Ta₂Hf₃S₂Se₈ in Cm, under biaxial strain of +2% in the (010) plane, other dimensions fixed | PBE | density of states N(E) averaged over approximately EF ± 0.4 eV 0.320 states/eV per atom
PbCu₂O₂ in C2/c, -0.75% biaxial strain parallel to (010) | LDA | CBM effective mass 0.38 m_0
AlAuCu₂ in Fm-3m | PBEsol | cell volume per atom 13.6 A^3/atom
NiPtRu₂ in P3m1, -0.5% biaxial strain parallel to (0001) | PBEsol (remark: doubtful: the average over energy may be far from the value at the Fermi level itself, and can even change the other way) | density of states N(E) averaged over approximately EF ± 0.2 eV 1.306 states/eV per atom
NbTiN₂ in R-3m | LDA | density of states N(E) averaged over approximately EF ± 0.2 eV 0.431 states/eV per atom | mean Fermi speed 7.120 10⁵ m/s
ordered Sn₀.₅Ge₀.₅O₂ in Cmmm | RPBE | cell volume per atom 11.7 A^3/atom
simple cubic Sn | r2SCAN | cell volume per atom 28.6 A^3/atom [expt.: Sn (I41/amd): volume = 27.06 Å³/atom (298 K, diffraction)]
CuLaSrO₄ in I4mm | r2SCAN | cell volume per atom 13.1 A^3/atom